First-principles data

PET-OMAD-S (machine-learned potential) gives chalcopyrite zinc germanium diarsenide [I-42d] (pressure: 0.5 GPa) a B0 of 68 GPa.

HSE12s gives nickel(II) perrhenate (NiRe2O8) [P-3] (up-up-down spin configuration) a computed E_gap of 5.0 eV.

MS2 predicts that wurtzite GaAs [P63mc] (+3% biaxial strain in the (11-20) plane, other dimensions held) (remark: doubtful: the gap is so narrow that the bands may be inverted) has an effective mass of electrons of 0.03 m_e. When unstrained GaAs (F-43m) is measured, the electron mass is 0.067 m_e (bulk).

DFT (r2SCAN) predicts that In2Ga5P7 [R3m] (+1.5% strain applied along the [0001] axis) has a mean transverse strain ε_trans of -0.284 %.

r2SCAN+rVV10 gives BiTlSeTe [P-6m2] a computed E_gap of 0.7 eV.

hybrid DFT (HSE06) predicts that HgTlN3O6 [R3] has a crystal density of 5.370 g/cc, a mean distance to the closest neighbouring atom of 1.516 Å, a cell length a of 7.838 Å, a cell length c of 9.468 Å and an avg. NN distance at the Hg site (9 neighbors) of 2.583 Å. Experiment gives HgTlN3O6 (R3) a = 7.73 Å (powder X-ray diffraction).

DFT-PBEsol gives HfNi7 [P-6m2] a cell length a of 5.076 Å, a cell length c of 4.093 Å, a crystal density of 10.71 g/cc, a mean distance to the closest neighbouring atom of 2.465 Å, a min. Ni–1NN distance of 2.393 Å and a distance from nickel to the furthest atom in its first coordination sphere of 2.683 Å.

PET-MAD-S 1.6 (machine-learned potential) gives ZrSnS2Se2 [Cm] (-3% biaxial strain in the (010) plane) an E_strain of 11.85 meV/atom and an average of the two in-plane principal stresses (tension taken as positive) of -2.514 GPa.

DFT-PBEsol predicts that rock-salt HfC [Fm-3m] (remark: without LO-TO splitting) has a highest optical phonon frequency at Γ of 451 1/cm.

DFT (LDA) gives Ag9Cu3Sn4 [Pm] a near-Fermi-level density of states (DOS, window half-width ≈ 0.4 eV) of 0.244 states/eV per atom.

hybrid DFT (HSE06) gives ScNaV2O7 [C2] (with the lattice vectors of ScAgV2O7) a computed E_gap of 4.7 eV.

DFT-PBEsol predicts that MgZrPdCd [F-43m] has an elastic constant C44 of 56.14 GPa, a ν_VRH of 0.353, a polycrystalline P-wave velocity of 4.552 km/s, an aggregate shear-wave velocity VS of 2.172 km/s and a Debye temperature from elastic wave velocities of 275.4 K.

PBEsol+D3 predicts that triiodoborane (BI3) [P6_3/m] (pressure: 8 GPa) has a polycrystalline shear modulus in the Voigt-Reuss-Hill approximation of 25.46 GPa, a Hill Young's modulus EH of 65.14 GPa, an elastic constant C11 of 99.37 GPa, an elastic constant C12 of 29.04 GPa and an elastic constant C13 of 27.55 GPa.

DFT (r2SCAN) gives RuCuAl3 [I4mm] an E_f of -0.5 eV/atom.

hybrid DFT (HSE06) predicts that Pb4Ge3Sn [Amm2] (at 1 GPa) has a computed E_gap of 0.0 eV.

r2SCAN+D3(BJ) gives C4H10Cl2N10Zn [C2/c] (+1.2% equibiaxial strain in (001)) a computed minimum direct band gap of 4.687 eV.

PET-OMAD-S (machine-learned potential) gives WGeSi2O8 [P3] (remark: without LO-TO splitting) a highest optical phonon frequency at Γ of 1079 1/cm.

hybrid DFT (HSE06) gives Ag4Hg5Al [P4/mmm] a near-Fermi-level density of states (DOS, window half-width ≈ 0.2 eV) of 0.239 states/eV per atom.

DFT (r2SCAN) predicts that Cd4MgO5 [I4/m] has a crystal density of 7.370 g/cc, a mean distance to the closest neighbouring atom of 2.226 Å, a cell length a of 7.335 Å, a cell length c of 4.640 Å and an avg. NN distance at the Mg site (5 neighbors) of 2.183 Å.

MACE-MPA-0 (machine-learned potential) gives NbMoGa6 [P4/mmm] (with the lattice vectors of NbMoAl6) a B0 of 165 GPa.

rVV10 gives α-perfluoromethane (+0.5% equibiaxial strain in (001)) a computed minimum direct band gap of 9.053 eV.

hybrid DFT (HSE06) gives C49 zirconium disilicide a B0 of 137 GPa.

PET-MAD-S 1.6 (machine-learned potential) predicts that Mg2Cd2HgTe5 [Cm] (+1% biaxial strain in the (001) plane) has a mean atomic volume of 35 Å³ per atom.

mTASK gives UBi2O6 [P-3m1] (+3% equibiaxial strain in (0001)) a computed minimum direct band gap of 2.293 eV.

TASK gives BaAlGeH [P3m1] a computed minimum direct band gap of 1.848 eV.

r2SCAN+D3(BJ) gives Sb4S3 [R-3m] (-0.5% equibiaxial strain in (0001)) an εzz (z normal to the (0001) plane) of 0.858 %.

r2SCAN+rVV10 gives bismuth orthotantalate (BiTaO4) [P2/c] (with the lattice vectors of InTaO4) an effective mass of electrons of 0.89 m_e.

DFT-PBEsol gives SrSiF6 [R-3] a mean atomic volume of 15 Å³ per atom.

OFR2 predicts that ScTiPd6 [P4/mmm] (-1% equibiaxial strain in (001)) has a mean atomic volume of 15 Å³ per atom.

hybrid DFT (HSE06) gives ordered Cd0.75Mg0.25S0.5Te0.5 [Pm] an avg. NN distance at the Mg site (4 neighbors) of 2.661 Å.

DFT-PBEsol predicts that RhPt5Cu4 [P4/mmm] has a near-Fermi-level density of states (DOS, window half-width ≈ 0.2 eV) of 1.158 states/eV per atom, a polycrystalline shear modulus in the Voigt-Reuss-Hill approximation of 77.99 GPa, a Hill Young's modulus EH of 210.9 GPa, an elastic constant C11 of 373.6 GPa, an elastic constant C12 of 163.4 GPa and an elastic constant C13 of 203.9 GPa.

hybrid DFT (HSE06) gives VAu5As [P4/mmm] (remark: not the ground state) a magnetic moment per atom of 0.4 Bohr magnetons per atom.